Formula & Symmetry & Case & Theory & Remark & Result & experiment \\
\hline
Au$_4$PbSnP$_4$ & Amm2, #38 & - & PBE & - & longest distance from Sn to its first shell of neighbours 3.320 Å & - \\
tin monosulfide (SnS) & - & freestanding sheet, biaxial strain ε$_∥$ = -0.75% & BLYP & - & electron affinity 2.87 eV & - \\
PtZrSSe$_3$ & - & freestanding sheet, biaxial strain ε$_∥$ = +1.5% & PBE & doubtful & ionization potential 5.61 eV & - \\
Li2ZnO2 & P21/c & - & vdW-DF-cx & - & mean electron mass 0.47 electron masses & - \\
Cd$_2$Hg$_2$SeTe$_3$ & Cm, #8 & [100]–[010] shear strain: +2.25% & Stillinger-Weber (force field) & - & energy relative to the unstrained cell 0.898 meV/atom; shear stress 0.397 GPa & - \\
wurtzite zinc selenide & - & (0001) plane strained biaxially by +1.5% & Stillinger-Weber (force field) & - & energy relative to the unstrained cell 3.655 meV/atom; mean in-plane stress, positive in tension 1.752 GPa & - \\
2H-SiC & P63mc & -1.5% uniaxial strain along [0001] & WC & without LO-TO splitting & top optical phonon 847 cm⁻¹ & unstrained SiC (3C (zinc blende), F-43m): highest zone-centre phonon 797.5 cm⁻¹ (292 K, FTIR reflectance) \\
Na$_2$Co$_5$Ge$_4$O$_{14}$ & P-1, #2 & - & r2SCAN & - & net moment 0.12 μB per atom & - \\